Calculated properties

| compound | symmetry | case | method | result | experiment |
|---|---|---|---|---|---|
| 1T-ferrous iodide | - | - | r²SCAN+rVV10 | maximum on-site magnetic moment 3.53 μB; saturation magnetisation μ_0M_s 0.00 T | ordered moment = 3.7 μB (CdI2 type, for Fe) |
| MnNi$_3$Be$_2$ | #65 | - | DFT-r2SCAN | mass density 6.88 g cm⁻³; energy relative to competing phases 111 meV per atom; cohesion energy 4.43 eV per atom; electronic density of states at the Fermi level N(E$_F$) 0.31 per eV per atom | - |
| CdZn2Se3 | Cc | no spin | r²SCAN+rVV10 | cell volume per atom 24 Å³ per atom | - |
| Ac$_2$O$_2$Se | #139 | - | DFT-PBE | magnetic moment per atom 0.0 μ_B/atom | - |
| CoBO3 | R-3c | - | r²SCAN+U | mass density 4.99 g cm⁻³ | - |
| BaMgO2 | P4/mmm | - | r²SCAN+U | ΔE$_f$ -2.6 eV per atom | - |
| BaPb2I6 | R-3 | - | vdW-DF-cx | ΔE$_f$ -1.0 eV per atom | - |
| La$_2$Rh$_2$Cd | #127 | - | DFT-r2SCAN | ΔE$_f$ -0.7 eV per atom | - |
| ordered Rb$_{0.2}$Li$_{0.8}$Br | #82 | - | r²SCAN+rVV10 | ΔE$_f$ -1.7 eV per atom | - |
| Zr$_2$SbSe$_5$I | #11 | no spin | r²SCAN+rVV10 | ΔE$_f$ -1.1 eV per atom | - |
| CoMnSi$_2$N$_4$ | #17 | - | DFT-r2SCAN | magnetic moment per atom 0.0 μ_B/atom | - |
| ScIrAs | #189 | - | DFT-r2SCAN | mass density 10.53 g cm⁻³; energy relative to competing phases 25 meV per atom; cohesion energy 5.74 eV per atom; electronic density of states at the Fermi level N(E$_F$) 0.53 per eV per atom | - |
| Ag$_4$Hf$_3$O$_8$ | #166 | - | DFT-PBE | cell volume per atom 16 Å³ per atom | - |
| KFe$_2$GeAs | #107 | - | DFT-r2SCAN | ΔE$_f$ -0.1 eV per atom | - |
| CuGaBr$_4$ | #112 | - | DFT-r2SCAN | compression modulus 13 GPa | - |
| BaZn4 | I4/mmm | - | DFT-r2SCAN | cell volume per atom 22 Å³ per atom | - |
| LaGa$_2$Ge$_2$ | #139 | - | DFT-PBE | magnetic moment per atom 0.0 μ_B/atom | - |
| Li$_2$VN$_2$ | #72 | - | DFT-r2SCAN | maximum on-site magnetic moment 0.68 μB; saturation magnetisation μ_0M_s 0.00 T; energy change from FM to the most stable non-FM ordering -8 meV per magnetic atom | - |
| La$_2$Si$_2$O$_7$ (lanthanum pyrosilicate) | #12 | - | DFT-PBE | cell volume per atom 15 Å³ per atom | La2Si2O7 (P-1): volume = 13.17 Å³/atom (diffraction) |
| MgHfF6 | Fm-3m | - | DFT-HSE06 | calculated lowest direct bandgap 9.76 eV | - |
| tetragonal samarium orthovanadate | #141 | - | DFT-r2SCAN | cell volume per atom 14 Å³ per atom | volume = 13.89 Å³/atom (diffraction) |
| MgCr$_2$TiO$_6$ | #146 | - | r²SCAN+U | mass density 4.54 g cm⁻³; energy relative to competing phases 35 meV per atom | - |
| Tl$_2$PdF$_4$ | #139 | - | DFT-r2SCAN | cell volume per atom 18 Å³ per atom | - |
| MnUOTe | P4/nmm | - | r²SCAN+rVV10 | ΔE$_f$ -1.7 eV per atom | - |
| Cs2ThCl6 | P-3m1 | - | DFT-r2SCAN | ΔE$_f$ -2.5 eV per atom | formation enthalpy = -2128 kJ/mol, or -2.451 eV/atom (298 K, solution calorimetry in hydrochloric acid) |
| Ag$_2$TaNbS$_4$ | #160 | - | DFT-r2SCAN | magnetic moment per atom 0.0 μ_B/atom | - |
| rhombohedral CsGeBr3 | R3m | - | DD-RSH-CAM with spin-orbit coupling | calculated band gap E$_g$ 2.0 eV | - |
| Rb$_2$MnCl$_6$ | #225 | - | r²SCAN with spin-orbit coupling in second variation | orbital magnetic moment of the most magnetic atom (r2SCAN) 0.000 μB | - |
| LuAcS$_3$ | #63 | - | DFT-HSE06 | calculated band gap E$_g$ 1.7 eV | - |
| Rb$_2$Pt | #194 | - | DFT-HSE06 | calculated band gap E$_g$ 2.2 eV | - |
| NiAl$_2$CrO$_6$ | #1 | - | r²SCAN+U | magnetic moment per atom 0.0 μ_B/atom | - |
| MgW$_3$N$_6$ | #194 | - | DFT-r2SCAN | static ε$_r$ 13 | - |